At the DFT (r2SCAN) level, CdZnS₂ [R3m] (-0.8% strain applied along the [0001] axis) shows an a of 3.978 Å, a unit-cell edge length c of 19.56 Å, a density of 4.497 g/cm^3, a mean nearest-neighbour (NN) spacing of 2.382 Å, a smallest first-neighbour distance of zinc of 2.314 Å and a largest Zn–ligand distance in the first coordination shell of 2.397 Å.
According to hybrid DFT (HSE06), nickel(II) tungstate [P2/c] (ε_biax = +3% in the (100) plane) (remark: not the ground state) has an a of 4.488 Å, a lattice constant b of 5.842 Å, a unit-cell edge length c of 5.049 Å, a density of 7.689 g/cm^3, a mean nearest-neighbour (NN) spacing of 1.878 Å and a smallest first-neighbour distance of tungsten of 1.792 Å. Experiment gives NiWO4 (P2/c) a = 4.599, b = 5.664, c = 4.91 Å (powder X-ray diffraction, on the paper's own axes).
At the DFT (PBEsol) level, GeSi₃ [P-3m1] shows an a of 3.863 Å, a unit-cell edge length c of 12.77 Å, a density of 3.159 g/cm^3 and a mean nearest-neighbour (NN) spacing of 2.367 Å.
At the DFT (r2SCAN) level, V₆PtIn [Pm-3] shows an a of 4.857 Å, a density of 8.919 g/cm^3 and a mean nearest-neighbour (NN) spacing of 2.425 Å.